Simulation summary

Task: estimate the SCAN result for CdO in Fm-3m (-4.5% uniaxial strain along [001]).
Answer: volume per atom 13.0 Å³/atom
In the lab, unstrained CdO (Fm-3m) shows a volume of 12.95 Å³/atom (diffraction).